Simulation summary

We ran DFT-LDA on a 2D slab of CdSc2Se4 and found that its calculated band gap is 1.21 eV.

When 1T-HfS2 in No. 164 is calculated with GGA-PBEsol, the calculated band gap is 0.75 eV. In experiments on it, the band gap is 1.96 eV (1T octahedral layered).

We ran DFT-LDA on YAlN2 in No. 156 and found that its calculated band gap is 1.96 eV.

When PbTiO3 in No. 160 (+2% uniaxial strain along [0001], other dimensions held) is calculated with GW (G₀W₀@PBE), the calculated band gap is 3.79 eV.

We ran HSE06@PBE on Ga4SeS3 in P3m1 and found that its calculated band gap is 2.11 eV.

When cubic Pt3Al (+3% uniaxial strain along [110]) is calculated with RPBE, the calculated band gap is 0.00 eV.

We ran HSEsol+SOC on NbP in I41md (+1% biaxial strain in the (001) plane, other dimensions held) and found that its calculated band gap is 0.00 eV. Measurements on unstrained NbP (I41md) find a band gap of 0 eV (a metal, no gap).

When Hf5O4N in R-3m (on the lattice of Hf5C4N) is calculated with r²SCAN, the calculated band gap is 0.00 eV.

When InAlSb2 in No. 156 (+0.75% uniaxial strain along [11-20]) is calculated with r²SCAN, the calculated band gap is 0.79 eV.

When InCuSe in No. 28 is calculated with HSE, the calculated band gap is 0.00 eV.

We ran HSEsol on SnSi2O6 in C222 and found that its calculated band gap is 5.09 eV.

We ran r2SCAN+D3(BJ) on Cd2ZnCl6 in No. 164 (+4.5% uniaxial strain along [11-20]) and found that its calculated band gap is 4.18 eV.